Simulation summary

At the PBE+D3(BJ) level, ordered InSe<sub>0.5</sub>S<sub>0.5</sub> in P-6m2, No. 187 shows a unit-cell edge length a of 3.957 Å, a c of 16.34 Å, a density of 5.106 g/cc and an average nearest-neighbour interatomic distance of 2.598 Å.
At the LDA (VWN) level, Na2HfMoO6 in R3 (remark: doubtful) shows an orientationally averaged effective hole mass (harmonic average) of 4.319 m_0.
According to DFT (PBE), vanadium disilicide in Fddd, No. 70 has a V/N of 12.8 Å³/atom. As measured, VSi2 (P6422) has a volume of 12.82 Å³/atom (diffraction).
According to DFT (PBE), a two-dimensional (2D) nanosheet of ordered Sn<sub>0.5</sub>Ge<sub>0.5</sub>Se (remark: doubtful) has a VBM depth below vacuum of 4.73 eV.
According to DFT (PBEsol), ZnAl in Cm, No. 8 has an enthalpy of formation of 0.02 eV atom⁻¹.
At the DFT (PBE) level, NdFe2Hg4 in Pmn2_1 shows a V/N of 21.6 Å³/atom.
At the PET-OMat-S (machine-learned potential) level, Mg<sub>5</sub>HgSTe<sub>5</sub> in Cm, No. 8 shows a bulk modulus B<sub>0</sub> of 36 GPa.
According to SevenNet-l3i5 (machine-learned potential), Co<sub>2</sub>PtNi in P4/mmm, No. 123 has a Hill shear modulus of 95.91 GPa, a VRH Young's modulus of 252.1 GPa, an elastic constant C<sub>11</sub> of 292.3 GPa, an elastic constant C<sub>12</sub> of 197.9 GPa, an elastic constant C<sub>13</sub> of 176.1 GPa and an elastic constant C<sub>33</sub> of 353.1 GPa.
According to PBE0@PBE, a sheet of PbZnTe2 (+0.5% biaxial strain in its plane) has a VBM depth below vacuum of 6.14 eV.
At the DFT (PBE) level, Ba<sub>4</sub>PbSn<sub>5</sub>O<sub>15</sub> in P4/mmm, No. 123 shows a V/N of 14.6 Å³/atom.
At the DFT (PBE) level, B2 AgLa (+2% biaxial strain parallel to (001)) shows a minimum optical phonon frequency ω<sub>min</sub> at the Γ point (imaginary modes negative) of 90.87 cm⁻¹.
According to DFT (PBEsol), ordered Mg<sub>0.25</sub>Cd<sub>0.5</sub>Zn<sub>0.25</sub>O in Pm, No. 6 has a V/N of 13.8 Å³/atom.